Relaxed structures from a DFT study of Ag on La's site in La2O3 (Ia-3)

They can include metastable forms and reference structures, such as a clean host or a free molecule. Learned potentials proposed many of the starting structures, and made any amorphous part.

A periodic cell (1 Ag, 31 La and 48 O atoms), relaxed in HSE06:
80
Lattice="0 0 -11.3787 0 11.3787 0 11.3787 0 0" pbc="T T T"
La 0.015 5.689 -11.372
La 2.822 3.144 -11.343
La 2.781 8.92 -11.331
La 0.005 11.358 -11.347
O 7.276 4.23 -10.213
O 1.597 7.119 -10.216
O 9.723 9.909 -10.218
O 4.151 1.346 -10.062
O 1.291 10.059 -9.955
O 10.206 1.579 -9.923
O 1.186 4.103 -9.923
O 6.826 7.285 -9.925
O 7.162 1.173 -9.813
O 4.239 4.49 -9.795
O 9.898 6.827 -9.811
O 4.509 9.873 -9.845
La 5.742 2.875 -8.877
La 11.373 8.541 -8.87
La 8.856 0 -8.532
La 2.519 5.688 -8.534
La 8.215 5.686 -8.534
Ag 4.114 11.377 -8.533
La 11.37 2.835 -8.197
La 5.74 8.499 -8.188
O 9.898 4.55 -7.252
O 4.238 6.884 -7.271
O 7.162 10.2 -7.255
O 4.508 1.502 -7.22
O 1.29 1.319 -7.111
O 6.824 4.091 -7.14
O 1.185 7.272 -7.143
O 10.205 9.796 -7.145
O 4.151 10.029 -7.003
O 1.598 4.256 -6.852
O 7.278 7.146 -6.854
O 9.725 1.466 -6.846
La 0.006 0.015 -5.719
La 2.78 2.456 -5.734
La 8.543 3.187 -5.681
La 0.018 5.685 -5.692
La 5.673 5.692 -5.671
La 2.821 8.23 -5.723
La 8.559 8.865 -5.677
La 5.738 11.372 -5.642
O 7.267 1.462 -4.523
O 4.108 4.229 -4.527
O 9.806 7.144 -4.53
O 1.608 9.919 -4.55
O 1.176 1.577 -4.177
O 10.232 4.104 -4.216
O 4.513 7.303 -4.244
O 6.835 9.795 -4.226
O 4.239 1.144 -4.138
O 7.143 4.533 -4.097
O 1.492 6.87 -4.134
O 9.899 10.198 -4.084
La 5.666 2.848 -3.189
La 0.012 8.542 -3.189
La 2.51 -0.001 -2.844
La 3.17 5.686 -2.845
La 8.879 5.687 -2.843
La 8.22 11.376 -2.843
La 0.013 2.836 -2.499
La 5.667 8.526 -2.497
O 9.899 1.179 -1.604
O 1.492 4.508 -1.551
O 7.143 6.842 -1.59
O 6.836 1.581 -1.461
O 10.234 7.27 -1.473
O 1.178 9.797 -1.51
O 4.238 10.231 -1.55
O 4.514 4.074 -1.443
O 9.806 4.231 -1.158
O 4.105 7.146 -1.163
O 7.267 9.914 -1.164
O 1.607 1.456 -1.137
La 5.736 0.004 -0.047
La 8.558 2.512 -0.008
La 5.673 5.687 -0.016
La 8.544 8.187 -0.008

A periodic cell (1 Ag, 31 La and 48 O atoms, charge -1, net moment 1 μB), relaxed in HSE06:
80
Lattice="0 0 -11.3787 0 11.3787 0 11.3787 0 0" pbc="T T T"
La 11.371 0.023 -11.37
La 8.51 2.507 -11.372
La 5.667 5.703 -11.367
La 11.352 5.669 -11.377
La 2.804 8.878 -11.357
La 5.638 0.026 -11.311
O 4.323 1.684 -10.502
O 7.272 4.249 -10.227
O 1.545 7.147 -10.214
O 9.777 9.911 -10.217
O 10.212 1.588 -9.91
O 1.132 4.1 -9.908
O 6.814 7.314 -9.902
O 7.176 1.142 -9.768
O 4.197 4.586 -9.787
O 9.898 6.853 -9.801
O 4.379 9.783 -9.803
O 1.385 10.223 -9.814
La 5.649 2.819 -8.88
La 11.346 8.519 -8.855
La 2.487 5.68 -8.537
La 8.187 5.688 -8.523
La 8.869 11.368 -8.526
Ag 2.883 10.816 -8.377
La 0.052 2.774 -8.201
La 5.649 8.556 -8.159
O 1.547 0.966 -7.292
O 9.946 4.494 -7.299
O 4.196 6.851 -7.26
O 7.152 10.215 -7.272
O 6.91 4.169 -7.161
O 1.13 7.244 -7.147
O 10.192 9.758 -7.143
O 4.786 1.858 -6.941
O 1.592 4.165 -6.862
O 9.834 1.441 -6.847
O 7.238 7.16 -6.833
O 4.106 9.917 -6.737
La 5.678 0.047 -5.731
La 2.898 2.444 -5.734
La 8.528 3.163 -5.709
La 5.668 5.654 -5.699
La 11.373 5.652 -5.692
La 2.826 8.187 -5.674
La 8.506 8.86 -5.669
La 0.036 11.324 -5.701
O 7.296 1.467 -4.502
O 4.081 4.21 -4.515
O 9.783 7.124 -4.533
O 1.572 9.879 -4.488
O 1.145 1.545 -4.236
O 10.197 4.091 -4.236
O 4.516 7.262 -4.22
O 6.842 9.797 -4.21
O 4.22 1.135 -4.061
O 7.138 4.519 -4.115
O 1.444 6.832 -4.113
O 9.911 10.186 -4.096
La 5.681 2.833 -3.171
La 11.36 8.513 -3.169
La 3.174 5.685 -2.846
La 8.845 5.676 -2.849
La 2.5 11.372 -2.832
La 8.182 11.368 -2.83
La 11.369 2.832 -2.526
La 5.668 8.546 -2.499
O 9.906 1.163 -1.577
O 1.431 4.54 -1.607
O 7.135 6.849 -1.586
O 6.852 1.569 -1.455
O 4.533 4.153 -1.486
O 10.193 7.255 -1.462
O 4.197 10.204 -1.536
O 1.128 9.791 -1.449
O 1.561 1.469 -1.177
O 9.775 4.215 -1.171
O 7.255 9.897 -1.156
O 4.082 7.17 -1.143
La 2.856 3.183 -0.012
La 8.51 8.203 0.001

A periodic cell (1 Ag, 31 La and 48 O atoms, charge -2), relaxed in HSE06:
80
Lattice="0 0 -11.3787 0 11.3787 0 11.3787 0 0" pbc="T T T"
La 0.018 0.002 -11.352
La 8.516 2.496 -11.375
La 5.673 5.706 -11.359
La 8.516 8.197 -11.372
La 2.865 8.892 -11.336
La 5.656 11.359 -11.331
O 4.322 1.656 -10.504
O 7.269 4.222 -10.233
O 1.581 7.14 -10.219
O 9.771 9.908 -10.218
O 4.733 9.545 -10.102
O 10.216 1.578 -9.907
O 1.142 4.112 -9.911
O 6.889 7.233 -9.895
O 7.179 1.136 -9.78
O 4.204 4.57 -9.784
O 9.925 6.841 -9.808
O 1.387 10.153 -9.839
La 5.644 2.798 -8.894
La 11.374 8.53 -8.864
La 2.492 5.686 -8.533
La 8.186 5.687 -8.533
La 8.865 11.373 -8.53
La 0.015 2.827 -8.191
La 5.651 8.569 -8.2
Ag 2.72 10.808 -8.14
O 9.928 4.528 -7.26
O 4.199 6.842 -7.274
O 7.151 10.23 -7.281
O 1.379 1.227 -7.178
O 6.896 4.162 -7.167
O 1.131 7.256 -7.143
O 10.201 9.784 -7.148
O 4.74 1.844 -6.964
O 9.763 1.46 -6.844
O 1.587 4.234 -6.84
O 7.258 7.161 -6.837
O 4.169 9.845 -6.702
La 0.009 0.001 -5.698
La 5.658 0.047 -5.739
La 2.861 2.476 -5.734
La 8.511 3.181 -5.702
La 5.668 5.668 -5.714
La 11.371 5.678 -5.684
La 2.833 8.195 -5.683
La 8.506 8.875 -5.685
O 7.276 1.48 -4.514
O 4.088 4.232 -4.516
O 9.774 7.143 -4.523
O 1.564 9.902 -4.516
O 1.137 1.565 -4.194
O 10.197 4.101 -4.22
O 4.529 7.263 -4.224
O 6.846 9.801 -4.226
O 4.208 1.149 -4.077
O 7.137 4.534 -4.109
O 1.442 6.85 -4.096
O 9.903 10.204 -4.099
La 5.675 2.835 -3.178
La 11.364 8.541 -3.173
La 8.187 0.003 -2.846
La 3.179 5.692 -2.845
La 8.853 5.683 -2.84
La 2.493 11.376 -2.838
La 11.369 2.831 -2.507
La 5.676 8.552 -2.507
O 9.915 1.157 -1.574
O 1.442 4.536 -1.608
O 7.14 6.847 -1.581
O 4.205 10.221 -1.609
O 6.879 1.587 -1.482
O 4.534 4.146 -1.482
O 10.2 7.266 -1.464
O 1.137 9.803 -1.469
O 1.567 1.469 -1.156
O 9.781 4.224 -1.157
O 4.088 7.155 -1.171
O 7.297 9.895 -1.2
La 2.863 3.175 -0.003
La 11.377 5.685 0

A periodic cell (1 Ag, 31 La and 48 O atoms, charge -4), relaxed in HSE06:
80
Lattice="0 0 -11.3787 0 11.3787 0 11.3787 0 0" pbc="T T T"
La 5.655 5.73 -11.366
La 8.503 8.206 -11.36
La 5.671 11.36 -11.352
La 2.871 8.926 -11.334
O 4.338 1.685 -10.571
O 7.26 4.236 -10.257
O 1.586 7.145 -10.259
O 9.723 9.928 -10.249
O 4.794 9.553 -10.132
O 1.277 10.116 -10.111
O 10.192 1.611 -9.966
O 1.13 4.134 -9.947
O 6.876 7.224 -9.898
O 7.175 1.173 -9.816
O 4.193 4.571 -9.812
O 9.914 6.827 -9.826
La 5.628 2.799 -8.913
La 0.055 8.587 -8.861
La 8.851 0.01 -8.563
La 2.473 5.706 -8.541
La 8.171 5.705 -8.542
La 11.339 2.88 -8.226
La 5.611 8.596 -8.144
Ag 2.422 10.561 -7.903
O 9.892 4.552 -7.252
O 4.183 6.777 -7.294
O 7.168 10.278 -7.335
O 1.284 1.426 -7.187
O 6.886 4.153 -7.18
O 1.049 7.163 -7.183
O 10.153 9.793 -7.186
O 4.737 1.832 -6.995
O 9.723 1.472 -6.885
O 7.267 7.16 -6.851
O 1.584 4.274 -6.849
O 4.726 9.419 -6.097
La 2.858 2.488 -5.784
La 0.092 11.34 -5.798
La 5.67 0.028 -5.726
La 8.506 3.178 -5.715
La 5.652 5.693 -5.712
La 11.376 5.689 -5.698
La 2.821 8.258 -5.729
La 8.511 8.892 -5.709
O 7.289 1.486 -4.512
O 4.091 4.222 -4.532
O 9.753 7.151 -4.534
O 1.576 9.889 -4.462
O 1.159 1.565 -4.22
O 10.181 4.1 -4.228
O 6.972 9.81 -4.17
O 4.225 1.173 -4.081
O 7.138 4.537 -4.114
O 1.435 6.845 -4.104
O 4.585 7.153 -4.148
O 9.943 10.214 -4.14
La 5.674 2.84 -3.191
La 11.377 8.556 -3.196
La 2.499 0.005 -2.867
La 8.216 0.006 -2.872
La 3.188 5.706 -2.866
La 8.843 5.702 -2.857
La 5.679 8.559 -2.556
La -0.001 2.847 -2.549
O 9.908 1.215 -1.641
O 1.43 4.542 -1.622
O 7.133 6.854 -1.591
O 1.139 9.821 -1.553
O 4.227 10.233 -1.641
O 6.883 1.601 -1.506
O 4.533 4.151 -1.495
O 10.185 7.287 -1.474
O 1.56 1.49 -1.188
O 9.775 4.255 -1.181
O 4.093 7.158 -1.173
O 7.317 9.909 -1.2
La 8.505 2.528 -0.033
La 2.851 3.185 -0.024
La 11.373 5.721 -0.016
La 11.355 11.375 -0.05

A periodic cell (1 Ag, 31 La and 48 O atoms, charge -3, net moment 1 μB), relaxed in HSE06:
80
Lattice="0 0 -11.3787 0 11.3787 0 11.3787 0 0" pbc="T T T"
La 5.66 5.693 -11.358
La 8.511 8.199 -11.364
La 0.056 0.039 -11.325
La 2.803 3.145 -11.346
La 2.864 8.891 -11.331
La 5.685 11.326 -11.334
O 4.392 1.665 -10.573
O 7.258 4.217 -10.228
O 1.587 7.136 -10.232
O 9.758 9.918 -10.214
O 4.729 9.542 -10.09
O 10.154 1.603 -9.912
O 1.083 4.204 -9.912
O 6.887 7.221 -9.899
O 1.36 10.05 -9.884
O 7.172 1.13 -9.776
O 4.189 4.558 -9.786
O 9.913 6.845 -9.816
Ag 2.419 0.685 -9.129
La 5.639 2.791 -8.895
La 11.371 8.53 -8.867
La 8.864 0 -8.534
La 2.485 5.689 -8.538
La 8.182 5.687 -8.536
La 0.035 2.815 -8.226
La 5.64 8.582 -8.17
O 9.924 4.547 -7.264
O 4.204 6.812 -7.276
O 7.178 10.229 -7.282
O 6.891 4.149 -7.17
O 1.346 1.241 -7.082
O 1.14 7.262 -7.145
O 10.21 9.787 -7.14
O 4.737 1.813 -6.979
O 9.753 1.462 -6.845
O 1.59 4.238 -6.84
O 7.266 7.151 -6.828
O 4.333 9.704 -6.53
La 0 0.005 -5.683
La 5.663 0.019 -5.74
La 2.866 2.471 -5.737
La 8.521 3.179 -5.71
La 5.666 5.659 -5.713
La 11.377 5.68 -5.693
La 2.861 8.193 -5.672
La 8.516 8.87 -5.689
O 7.306 1.479 -4.499
O 4.097 4.221 -4.515
O 9.779 7.144 -4.528
O 1.565 9.898 -4.524
O 1.141 1.568 -4.188
O 10.199 4.107 -4.232
O 4.539 7.222 -4.204
O 6.884 9.784 -4.208
O 4.224 1.154 -4.078
O 7.141 4.533 -4.11
O 1.44 6.834 -4.076
O 9.909 10.195 -4.088
La 5.683 2.827 -3.17
La 11.377 8.542 -3.168
La 3.183 5.67 -2.832
La 8.852 5.686 -2.848
La 2.505 11.376 -2.848
La 8.201 11.376 -2.84
La 11.369 2.832 -2.519
La 5.677 8.535 -2.517
O 9.919 1.175 -1.577
O 1.434 4.529 -1.597
O 7.137 6.838 -1.584
O 4.226 10.21 -1.62
O 6.887 1.57 -1.488
O 4.545 4.137 -1.484
O 10.184 7.287 -1.475
O 1.154 9.818 -1.489
O 1.572 1.485 -1.232
O 9.766 4.238 -1.169
O 4.093 7.139 -1.17
O 7.3 9.882 -1.199
La 8.507 2.502 -0.004
La 11.376 5.707 -0.011

A periodic cell (1 Ag, 31 La and 48 O atoms, charge +4, net moment 2 μB), relaxed in HSE06:
80
Lattice="0 0 -11.3787 0 11.3787 0 11.3787 0 0" pbc="T T T"
La 11.369 5.721 -11.364
La 0.009 0.06 -11.346
O 4.074 1.105 -10.459
O 7.256 4.225 -10.179
O 1.613 7.227 -10.193
O 9.864 9.923 -10.2
O 10.209 1.599 -9.922
O 1.147 4.141 -9.923
O 6.761 7.383 -9.942
O 4.136 11.334 -9.856
O 7.133 1.155 -9.829
O 4.225 4.367 -9.795
O 9.909 6.866 -9.765
O 1.576 10.455 -9.525
La 5.761 2.868 -8.844
La 0.03 8.55 -8.802
La 2.508 5.659 -8.517
La 8.244 5.66 -8.545
La 8.896 11.362 -8.513
Ag 2.768 0.24 -8.35
La 11.35 2.857 -8.221
La 5.816 8.407 -8.118
O 4.162 1.356 -7.362
O 9.885 4.499 -7.3
O 4.24 6.867 -7.265
O 7.147 10.17 -7.286
O 1.4 1.033 -7.247
O 6.793 4.012 -7.168
O 1.15 7.21 -7.139
O 10.205 9.76 -7.124
O 4.065 9.834 -6.962
O 1.563 4.164 -6.868
O 7.251 7.122 -6.887
O 9.832 1.438 -6.841
La 2.803 2.488 -5.654
La 8.555 3.151 -5.688
La 5.665 5.639 -5.667
La 11.358 5.645 -5.682
La 8.562 8.815 -5.675
La 5.744 11.363 -5.685
La 2.766 8.124 -5.644
La 11.366 11.3 -5.638
O 7.254 1.433 -4.602
O 4.101 4.179 -4.547
O 9.801 7.12 -4.512
O 1.614 9.876 -4.47
O 6.826 9.814 -4.282
O 1.194 1.536 -4.208
O 10.212 4.065 -4.22
O 4.522 7.24 -4.219
O 4.249 1.123 -4.149
O 7.138 4.5 -4.123
O 1.463 6.817 -4.117
O 9.938 10.15 -4.112
La 5.687 2.843 -3.199
La 0.002 8.476 -3.148
La 8.311 0.011 -2.957
La 3.186 5.68 -2.851
La 8.856 5.66 -2.842
La 2.56 11.368 -2.833
La 0.009 2.843 -2.531
La 5.717 8.484 -2.543
O 9.968 1.16 -1.576
O 1.483 4.529 -1.553
O 7.134 6.828 -1.566
O 6.928 1.569 -1.514
O 4.519 4.109 -1.472
O 10.219 7.254 -1.453
O 1.221 9.734 -1.373
O 4.331 10.176 -1.432
O 7.433 9.895 -1.285
O 9.825 4.23 -1.151
O 1.641 1.451 -1.145
O 4.073 7.182 -1.129
La 6.061 11.339 -0.22
La 2.754 3.266 -0.071
La 2.805 8.851 -0.053
La 8.599 2.561 -0.008
La 5.682 5.676 -0.014
La 8.601 8.188 -0.006

A periodic cell (1 Ag, 31 La and 48 O atoms, charge +2, net moment 2 μB), relaxed in HSE06 with forces of up to 0.20 eV/Å left:
80
Lattice="0 0 -11.3787 0 11.3787 0 11.3787 0 0" pbc="T T T"
La 2.846 3.161 -11.364
O 4.162 1.456 -10.227
O 7.249 4.23 -10.224
O 1.567 7.293 -10.162
O 9.898 9.916 -10.2
O 10.169 1.643 -9.962
O 1.141 4.16 -9.939
O 6.843 7.281 -9.924
O 4.477 9.768 -9.937
O 7.168 1.156 -9.799
O 4.208 4.531 -9.806
O 9.91 6.846 -9.759
O 1.071 11.022 -9.027
La 5.683 2.846 -8.879
La 11.289 8.437 -8.782
La 2.513 5.689 -8.536
La 8.162 5.687 -8.536
Ag 4.03 11.377 -8.533
La 8.887 11.376 -8.537
La 11.295 2.936 -8.287
La 5.684 8.528 -8.193
O 1.223 0.418 -7.977
O 9.913 4.527 -7.313
O 4.209 6.844 -7.267
O 7.171 10.218 -7.274
O 4.491 1.606 -7.131
O 6.847 4.093 -7.15
O 1.141 7.218 -7.132
O 10.176 9.738 -7.109
O 9.904 1.455 -6.877
O 1.57 4.087 -6.908
O 7.25 7.145 -6.847
O 4.166 9.917 -6.842
La 8.535 3.165 -5.693
La 0.008 5.661 -5.663
La 5.692 5.689 -5.695
La 2.847 8.214 -5.705
La 8.506 8.826 -5.679
La 5.71 11.368 -5.685
La 2.934 2.555 -5.632
La 11.309 11.275 -5.606
O 7.296 1.459 -4.534
O 4.088 4.2 -4.535
O 9.826 7.137 -4.517
O 1.569 9.898 -4.483
O 1.184 1.566 -4.345
O 10.21 4.098 -4.238
O 4.525 7.269 -4.237
O 6.858 9.803 -4.224
O 4.241 1.178 -4.089
O 7.153 4.52 -4.116
O 1.471 6.836 -4.106
O 9.936 10.205 -4.091
La 5.716 2.844 -3.155
La 0.015 8.493 -3.146
La 3.183 5.685 -2.848
La 8.857 5.686 -2.847
La 2.528 11.377 -2.845
La 8.187 11.376 -2.846
La 0.014 2.881 -2.545
La 5.716 8.528 -2.541
O 9.934 1.169 -1.599
O 1.47 4.538 -1.587
O 7.152 6.854 -1.58
O 4.241 10.195 -1.605
O 6.854 1.568 -1.469
O 4.523 4.102 -1.458
O 10.208 7.275 -1.455
O 1.182 9.81 -1.343
O 1.567 1.476 -1.205
O 9.826 4.237 -1.176
O 4.088 7.17 -1.162
O 7.293 9.913 -1.159
La 11.305 0.104 -0.084
La 2.935 8.815 -0.068
La 5.708 0.004 -0.007
La 8.502 2.55 -0.015
La 0.006 5.714 -0.03
La 5.693 5.684 -0.001
La 8.532 8.208 -0.001

The host's own cell (La2O3), relaxed in DD-RSH-CAM with the lattice held:
{"group": "Ia-3", "cell": {"a": 11.379}, "sites": [["La", "8b", 0.25, 0.25, 0.25], ["La", "24d", 0, 0.25, 0.4701], ["O", "48e", 0.1111, 0.1477, 0.6213]]}

A periodic cell (1 Ag, 31 La and 48 O atoms, charge +4, net moment 2 μB), relaxed in DD-RSH-CAM:
80
Lattice="0 0 -11.3787 0 11.3787 0 11.3787 0 0" pbc="T T T"
La 11.366 5.722 -11.364
La 0.014 0.066 -11.342
O 4.081 1.124 -10.462
O 7.258 4.227 -10.177
O 1.608 7.232 -10.192
O 9.868 9.923 -10.199
O 10.207 1.6 -9.925
O 1.146 4.148 -9.923
O 6.777 7.364 -9.932
O 4.128 11.375 -9.863
O 7.13 1.159 -9.834
O 4.226 4.368 -9.803
O 9.911 6.867 -9.768
O 1.568 10.484 -9.524
La 5.766 2.878 -8.851
La 0.032 8.555 -8.811
La 2.501 5.661 -8.517
La 8.25 5.656 -8.546
La 8.9 11.362 -8.516
Ag 2.744 0.284 -8.378
La 11.344 2.858 -8.216
La 5.84 8.379 -8.104
O 4.132 1.359 -7.38
O 1.398 1.039 -7.258
O 9.885 4.494 -7.296
O 4.244 6.863 -7.255
O 7.154 10.161 -7.281
O 6.798 4.01 -7.17
O 1.149 7.205 -7.138
O 10.204 9.76 -7.126
O 1.56 4.163 -6.87
O 7.262 7.111 -6.881
O 4.112 9.803 -6.886
O 9.83 1.434 -6.846
La 2.804 2.478 -5.664
La 8.556 3.15 -5.689
La 5.665 5.629 -5.662
La 11.356 5.641 -5.683
La 8.569 8.822 -5.674
La 5.767 11.364 -5.67
La 2.757 8.098 -5.629
La 11.369 11.295 -5.648
O 7.264 1.43 -4.588
O 4.104 4.172 -4.549
O 9.802 7.119 -4.51
O 1.608 9.87 -4.474
O 6.837 9.819 -4.275
O 4.256 1.124 -4.156
O 1.195 1.531 -4.215
O 10.206 4.069 -4.222
O 4.521 7.225 -4.211
O 7.14 4.492 -4.124
O 1.458 6.81 -4.11
O 9.938 10.155 -4.119
La 5.687 2.842 -3.203
La 11.374 8.476 -3.157
La 8.313 0.008 -2.946
La 3.193 5.671 -2.851
La 8.857 5.66 -2.841
La 2.551 11.373 -2.844
La 0.007 2.843 -2.529
La 5.713 8.483 -2.537
O 9.967 1.165 -1.572
O 1.48 4.53 -1.551
O 7.132 6.835 -1.563
O 6.929 1.565 -1.513
O 4.516 4.112 -1.474
O 10.213 7.255 -1.453
O 1.218 9.738 -1.386
O 4.329 10.169 -1.428
O 7.423 9.899 -1.275
O 1.635 1.459 -1.156
O 9.825 4.232 -1.152
O 4.07 7.182 -1.133
La 6.052 11.349 -0.225
La 2.746 3.276 -0.076
La 2.789 8.847 -0.077
La 8.6 2.554 -0.008
La 5.683 5.676 -0.014
La 8.6 8.186 -0.004

A periodic cell (1 Ag, 31 La and 48 O atoms, charge +3, net moment 1 μB), relaxed in DD-RSH-CAM with forces of up to 0.11 eV/Å left:
80
Lattice="0 0 -11.3787 0 11.3787 0 11.3787 0 0" pbc="T T T"
La 2.818 3.18 -11.37
O 7.245 4.235 -10.217
O 1.565 7.298 -10.154
O 9.9 9.912 -10.199
O 4.159 1.329 -10.052
O 10.172 1.642 -9.968
O 1.156 4.165 -9.943
O 6.826 7.297 -9.927
O 7.174 1.167 -9.806
O 4.207 4.492 -9.81
O 9.906 6.853 -9.757
O 4.399 9.886 -9.848
O 1.033 11.014 -9.014
La 5.719 2.867 -8.885
La 11.286 8.441 -8.778
La 8.902 -0.001 -8.535
La 2.511 5.688 -8.534
La 8.171 5.686 -8.536
Ag 4.131 11.376 -8.535
La 11.289 2.935 -8.293
La 5.718 8.507 -8.186
O 1.142 0.421 -8.001
O 9.907 4.522 -7.311
O 4.208 6.881 -7.261
O 7.175 10.206 -7.268
O 4.411 1.488 -7.223
O 6.826 4.078 -7.144
O 1.154 7.212 -7.128
O 10.175 9.736 -7.103
O 4.162 10.045 -7.018
O 9.905 1.461 -6.874
O 1.566 4.08 -6.916
O 7.245 7.139 -6.855
La 8.539 3.169 -5.689
La 0.007 5.658 -5.665
La 5.687 5.694 -5.685
La 2.817 8.195 -5.702
La 8.517 8.826 -5.679
La 5.756 11.362 -5.662
La 2.916 2.541 -5.63
La 11.305 11.27 -5.611
O 7.292 1.454 -4.534
O 4.076 4.192 -4.545
O 9.837 7.136 -4.513
O 1.587 9.902 -4.489
O 1.204 1.567 -4.343
O 10.213 4.096 -4.235
O 4.507 7.282 -4.24
O 6.85 9.806 -4.22
O 4.253 1.172 -4.123
O 7.149 4.516 -4.118
O 1.489 6.852 -4.128
O 9.94 10.204 -4.093
La 5.704 2.851 -3.169
La 0.013 8.494 -3.157
La 2.539 0 -2.844
La 3.187 5.684 -2.849
La 8.865 5.688 -2.848
La 8.201 11.375 -2.846
La 0.014 2.881 -2.537
La 5.705 8.522 -2.523
O 9.94 1.17 -1.598
O 1.488 4.524 -1.564
O 7.149 6.857 -1.575
O 4.252 10.201 -1.571
O 6.848 1.568 -1.472
O 4.508 4.093 -1.453
O 10.213 7.277 -1.459
O 1.204 9.807 -1.349
O 1.584 1.473 -1.198
O 9.837 4.238 -1.182
O 4.075 7.178 -1.152
O 7.291 9.92 -1.157
La 11.302 0.104 -0.079
La 2.915 8.827 -0.069
La 5.753 0.013 -0.032
La 8.517 2.549 -0.012
La 0.004 5.716 -0.028
La 5.687 5.681 -0.006
La 8.539 8.204 -0.005

A periodic cell (1 Ag, 31 La and 48 O atoms, charge +2), relaxed in DD-RSH-CAM with forces of up to 0.24 eV/Å left:
80
Lattice="0 0 -11.3787 0 11.3787 0 11.3787 0 0" pbc="T T T"
La 2.826 3.175 -11.36
La 11.353 0.117 -11.331
O 7.251 4.248 -10.214
O 1.582 7.29 -10.172
O 9.822 9.909 -10.241
O 4.167 1.33 -10.055
O 10.102 1.695 -9.96
O 1.159 4.14 -9.936
O 6.827 7.294 -9.928
O 7.155 1.162 -9.813
O 4.217 4.502 -9.808
O 9.925 6.886 -9.751
O 4.401 9.884 -9.847
O 0.854 11.162 -9.068
La 5.723 2.865 -8.885
La 11.328 8.551 -8.806
La 2.496 5.686 -8.535
La 8.211 5.682 -8.532
Ag 4.092 11.377 -8.532
La 8.891 11.373 -8.545
La 11.348 2.796 -8.273
La 5.721 8.502 -8.191
O 1.09 0.509 -7.832
O 9.922 4.488 -7.305
O 4.215 6.873 -7.266
O 7.169 10.198 -7.268
O 4.449 1.487 -7.222
O 6.833 4.078 -7.152
O 1.15 7.237 -7.143
O 10.148 9.711 -7.12
O 4.172 10.039 -7.016
O 9.806 1.445 -6.851
O 1.59 4.095 -6.899
O 7.251 7.126 -6.86
La 2.916 2.514 -5.655
La 8.55 3.165 -5.697
La 0.005 5.643 -5.695
La 5.693 5.678 -5.694
La 2.82 8.197 -5.709
La 8.533 8.82 -5.676
La 11.351 11.286 -5.706
La 5.759 11.358 -5.66
O 4.082 4.173 -4.55
O 7.288 1.444 -4.521
O 9.839 7.126 -4.518
O 1.594 9.893 -4.488
O 1.204 1.571 -4.349
O 10.222 4.095 -4.231
O 4.519 7.269 -4.248
O 6.858 9.804 -4.227
O 4.249 1.159 -4.125
O 7.143 4.517 -4.111
O 1.496 6.843 -4.141
O 9.94 10.182 -4.114
La 5.71 2.836 -3.172
La 0.016 8.505 -3.165
La 3.185 5.678 -2.854
La 8.876 5.683 -2.851
La 2.514 11.374 -2.843
La 8.235 11.37 -2.842
La 0.016 2.865 -2.521
La 5.716 8.524 -2.537
O 9.951 1.177 -1.561
O 1.493 4.529 -1.554
O 7.145 6.849 -1.589
O 4.251 10.198 -1.581
O 6.842 1.553 -1.473
O 4.52 4.094 -1.454
O 10.221 7.267 -1.462
O 1.208 9.805 -1.329
O 1.597 1.482 -1.192
O 9.839 4.245 -1.178
O 4.086 7.18 -1.163
O 7.281 9.917 -1.17
La 2.92 8.833 -0.07
La 5.75 0.007 -0.036
La 8.515 2.556 -0.026
La 0.006 5.719 -0.003
La 5.696 5.684 -0.007
La 8.547 8.204 -0.004

A periodic cell (1 Ag, 31 La and 48 O atoms, charge +1, net moment 1 μB), relaxed in DD-RSH-CAM:
80
Lattice="0 0 -11.3787 0 11.3787 0 11.3787 0 0" pbc="T T T"
La 0.002 0.077 -11.367
La 5.644 5.713 -11.368
La 8.519 8.202 -11.366
La 2.853 8.98 -11.305
O 4.179 1.577 -10.544
O 7.223 4.23 -10.197
O 1.567 7.234 -10.202
O 9.85 9.937 -10.212
O 10.193 1.612 -9.932
O 1.093 4.161 -9.944
O 6.78 7.326 -9.925
O 7.161 1.185 -9.794
O 4.184 4.469 -9.81
O 9.879 6.876 -9.77
O 4.307 10.233 -9.653
O 1.561 10.399 -9.613
La 5.688 2.836 -8.883
La 0.006 8.541 -8.838
Ag 2.954 0.021 -8.544
La 2.473 5.686 -8.532
La 8.161 5.701 -8.534
La 8.889 11.375 -8.526
La 11.359 2.846 -8.233
La 5.629 8.565 -8.101
O 1.553 0.994 -7.465
O 4.29 1.244 -7.485
O 9.876 4.509 -7.294
O 4.181 6.793 -7.282
O 7.186 10.201 -7.288
O 6.773 4.017 -7.16
O 1.112 7.225 -7.154
O 10.208 9.772 -7.148
O 9.86 1.443 -6.858
O 1.554 4.149 -6.884
O 7.226 7.135 -6.857
O 4.378 9.609 -6.431
La 2.84 2.41 -5.778
La 8.521 3.151 -5.696
La 5.65 5.651 -5.692
La 11.357 5.663 -5.684
La 2.833 8.146 -5.651
La 8.527 8.845 -5.687
La 0.021 11.297 -5.708
La 5.68 11.301 -5.727
O 4.079 4.151 -4.587
O 7.279 1.462 -4.509
O 9.797 7.143 -4.519
O 1.574 9.893 -4.465
O 1.178 1.566 -4.315
O 4.211 1.148 -4.187
O 10.174 4.092 -4.241
O 4.515 7.177 -4.175
O 6.891 9.792 -4.212
O 7.125 4.498 -4.118
O 1.425 6.819 -4.076
O 9.942 10.211 -4.132
La 5.659 2.816 -3.203
La 11.374 8.518 -3.155
La 3.176 5.684 -2.857
La 8.831 5.689 -2.856
La 8.205 11.37 -2.876
La 2.522 0.008 -2.847
La 11.344 2.85 -2.551
La 5.671 8.515 -2.517
O 9.923 1.172 -1.572
O 1.408 4.552 -1.592
O 7.122 6.85 -1.573
O 4.478 4.135 -1.49
O 10.173 7.284 -1.455
O 4.252 10.22 -1.518
O 6.833 1.547 -1.443
O 1.193 9.818 -1.373
O 1.558 1.506 -1.216
O 9.777 4.241 -1.182
O 7.282 9.899 -1.161
O 4.08 7.207 -1.106
La 2.723 3.301 -0.08
La 8.523 2.532 -0.008
La 11.329 5.739 -0.006
La 5.811 11.319 0
